DFT results

At the DFT-PBEsol level, a Ga substitutional on Zn (Ga_{Zn}) (site 2 of 4) in Mg3AuZn8 (R3m) (12.5% Ga) shows a mean density of states in a window of roughly ±0.4 eV centred on E_F of 0.252 states/eV per atom.
According to DFT-HSE06, a neutral In-site vacancy (V_{In}) in InGa2Al3P6 (P3m1) (48-atom cell) (remark: doubtful: the moment doesn't fit the electron count, so bands are partly filled on this k-mesh) has a theoretical largest E_g near the Fermi energy of 1.180 eV, a theoretical gap between the highest occupied and lowest unoccupied levels of 0.000 eV, a net spin magnetisation per cell of 1.5 Bohr magnetons and a highest spin moment of any atom of 0.339 Bohr magnetons.
According to DFT-PBEsol, a neutral Te-site vacancy (V_{Te}) in Ca2TeO5 (C2/c) (32-atom cell) has a net spin magnetisation per cell of 2 Bohr magnetons and a highest spin moment of any atom of 0.496 Bohr magnetons.
At the DFT-r2SCAN level, B-site Zn (site 1 of 2) in Fe<sub>2</sub>B<sub>2</sub>O<sub>5</sub> (P-1) (site fraction 1/8) shows a mean density of states in a window of roughly ±0.4 eV centred on E_F of 0.208 states/eV per atom, a degree of spin polarisation around E_F of -100 %, a net spin magnetisation per cell of 33 Bohr magnetons and a highest spin moment of any atom of 3.647 Bohr magnetons.
At the DFT-HSE06 level, a Sr substitutional on Ba (Sr_{Ba}) (site 1 of 2) in Ba2WO5 (Pnma) (1 in 8) shows a theoretical largest E_g near the Fermi energy of 4.359 eV and a theoretical gap between the highest occupied and lowest unoccupied levels of 4.359 eV. In the lab, undoped Ba2WO5 (Pnma) shows a band gap of 3.9 eV (powder, UV-vis diffuse reflectance).
At the N12 level, SnGe2Si2C (Cm) shows a mean density of states in a window of roughly ±0.4 eV centred on E_F of 0.170 states/eV per atom.
At the DFT-r2SCAN level, Nb substituting for Zr (8-fold site) in Mn5Si3-type Zr5Si3 (P63/mcm) (1 in 20) shows a mean density of states in a window of roughly ±0.4 eV centred on E_F of 0.483 states/eV per atom.
At the DFT-r2SCAN level, Sr2Ag2ZrSe3S2 (C2/m) shows a reciprocal of the direction-averaged inverse hole effective mass of 0.445 m_e and a formation energy referenced to the C2/m phases of Sr2Ag2ZrS5 and Sr2Ag2ZrSe5 of 6.403 meV per atom.
At the GW (G0W0 from r²SCAN) level, stibnite Sb2S3 (Pnma) shows a theoretical largest E_g near the Fermi energy of 1.730 eV and a theoretical gap between the highest occupied and lowest unoccupied levels of 1.730 eV. In experiments on Sb2S3 (Pnma), the band gap is 1.7 eV (orthorhombic, 300 K).
According to DFT-r2SCAN, the (001) surface of KAsF6 (C2/m) (12.6 Å film) has an EA of 3.5 eV.
At the rVV10 level, a neutral S-site vacancy (V_{S}) in Sb4Te2S (R-3m) (28-atom cell, from the pure elements) shows a formation energy of 1.9 eV.
According to DFT-PBEsol, In substituting for Cd (site 1 of 2) in Mg2BeCdS4 (R3m) (1 in 6) (remark: doubtful: the moment doesn't fit the electron count, so bands are partly filled on this k-mesh) has a net spin magnetisation per cell of 0.778 Bohr magnetons and a highest spin moment of any atom of 0.168 Bohr magnetons.